Calculated properties

hexagonal SnCoZr (P-62m) was studied in PET-OMat-S (machine-learned potential), where its mean atomic volume equals 17.7 Å³/atom. Experimentally, it has a volume of 17.48 Å³/atom (diffraction).
tetragonal NiAg2W3 (P4/mmm) (on the lattice of W3Ir2Ni) was studied in DFT (PBEsol), where its bulk modulus B0 equals 299 GPa.
C7H7NO3S (P-1) (at 6 GPa) was studied in r²SCAN+D4, where its mean atomic volume equals 7.9 Å³/atom. In experiments on C7H7NO3S (P-1) at ambient pressure, the volume is 10.10 Å³/atom (120 K, diffraction).
Within DFT (PBEsol), FeCo3Ge (Cmcm) (at 6 GPa) is found to have a mean atomic volume of 10.8 Å³/atom.
cubic Cu7W (Fm-3m) was studied in EAM (force field) (remark: without LO-TO splitting), where its highest Γ-point phonon frequency equals 287 1/cm.
Within PET-OMAD-S+D3(BJ) (machine-learned potential), tetragonal BiCaK (P4/nmm) is found to have a mean atomic volume of 36.8 Å³/atom.
hexagonal ZnCdMgSe3 (P63mc) was studied in SCAN0, where its theoretical E_gap equals 3.02 eV.
tetragonal silver thiogallate (P-4m2) (on the lattice of AgGaSe2) was studied in HSE06 hybrid DFT, where its theoretical direct gap Eg,dir equals 1.388 eV. When unstrained AgGaS2 (I-42d) is measured, the band gap is 2.62 eV (298 K).
tetragonal PbCu8 (I4/mmm) was studied in DFT-LDA, where its density of states N(E) averaged over approximately EF ± 0.2 eV equals 0.290 states/eV per atom.
Within vdW-DF2, Nb2Ir2GaBi (I-42d) (on the lattice of Nb2Co2GaBi) (remark: doubtful) is found to have an effective mass of electrons of 0.23 m_e.
Lu2Co3NiSi4 (Ibam) (Ibam order with 25% unlike pairs) was studied in r²SCAN+rVV10 (remark: doubtful: it includes the strain energy of another functional's geometry), where its relative energy vs. C222 ordering equals -5.292 meV/atom.
Within r2SCAN meta-GGA, KIrAu3C6N6 (P312) is found to have a mean atomic volume of 18.2 Å³/atom.
Within r²SCAN+D3(BJ), monoclinic C7H8S (P21) (+2.4% biaxial strain in the (010) plane) is found to have a first-shell H bond distance (max.) of 1.348 Å and a perpendicular strain ε⊥ along the (010) normal of -2.774 %.
Within DD-RSH-CAM, monoclinic C12H12S4 (P21/c) (at 6 GPa) is found to have a theoretical E_gap of 2.38 eV.
Ti5Pb3 (P63/mcm) was studied in r2SCAN meta-GGA, where its unit-cell edge length a equals 8.172 Å, its unit-cell parameter c equals 5.527 Å, its mass per unit volume equals 8.946 g cm⁻³, its average nearest-neighbor distance equals 2.780 Å, its shortest Pb–neighbor distance in the first coordination shell equals 2.785 Å and its first-shell Pb bond distance (max.) equals 3.299 Å.
Within r²SCAN+D3(BJ), AsS (C2/c) (at 6 GPa) is found to have a theoretical direct gap Eg,dir of 1.457 eV.